{"formula": "TiRh", "sg": "P4/mmm, #123", "case": "[001] axis strained uniaxially by -3%", "observed": "unstrained TiRh (P4/mmm): volume = 14.60 Å³/atom (diffraction)", "xc": "TM", "average volume per atom [Å3/atom]": 14.6}
{"formula": "Pb6CdSTe6", "sg": "R3m, #160", "xc": "r²SCAN", "average volume per atom [Å3/atom]": 32.6}
{"formula": "LaCoSn", "sg": "P4/nmm, #129", "xc": "MACE-MPA-0 (machine-learned potential)", "average volume per atom [Å3/atom]": 24.1}
{"formula": "Mg2SiO4", "sg": "Cmc21, #36", "observed": "Mg2SiO4 (Pnma): volume = 10.34 Å³/atom (diffraction)", "xc": "GGA-PBEsol", "average volume per atom [Å3/atom]": 8.7}
{"formula": "Mn2Ni2PdCu", "sg": "I4/mmm, #139", "case": "I4/mmm ordering, 67% unlike pairs", "xc": "PET-OMat-S (machine-learned potential)", "average volume per atom [Å3/atom]": 12.8}
{"formula": "Ca2SnS2Se2", "sg": "I4/mmm, #139", "xc": "r²SCAN", "average volume per atom [Å3/atom]": 26.1}
{"formula": "WNi2Si3", "sg": "Pmc21, #26", "xc": "GGA-PBEsol", "average volume per atom [Å3/atom]": 12.7}
{"formula": "Ag3Zn2F7", "sg": "I4/mmm", "case": "at 16 GPa", "xc": "GGA-PBEsol", "average volume per atom [Å3/atom]": 11.5}
{"formula": "tetragonal CaTiO3", "sg": "I4/mcm", "observed": "volume = 11.76 Å³/atom (298 K, diffraction)", "xc": "HSE", "average volume per atom [Å3/atom]": 11.1}
{"formula": "Cs2PbTe2", "sg": "Ibam, #72", "case": "biaxially strained by -2.4% in the (001) plane", "xc": "GGA-PBEsol", "average volume per atom [Å3/atom]": 47.6}
{"formula": "K2SrPbSi2O7", "sg": "P3, #143", "xc": "SevenNet-0 (machine-learned potential)", "average volume per atom [Å3/atom]": 17.7}
{"formula": "Hf3Nb3Ge2Si", "sg": "P-62m, #189", "xc": "GGA-PBEsol", "average volume per atom [Å3/atom]": 17.7}
{"formula": "CuAuSn", "sg": "I4/mmm", "case": "+3% biaxial strain in the (001) plane", "xc": "HSE", "average volume per atom [Å3/atom]": 18.9}
{"formula": "ordered Mg0.5Hg0.5S", "sg": "P21/m, #11", "xc": "rev-vdW-DF2", "average volume per atom [Å3/atom]": 25.2}
{"formula": "Hf3Sn2", "sg": "P4/mbm, #127", "xc": "optB88-vdW", "average volume per atom [Å3/atom]": 22.7}
{"formula": "PbGeSi4N8", "sg": "Pm, #6", "xc": "r²SCAN", "average volume per atom [Å3/atom]": 11.7}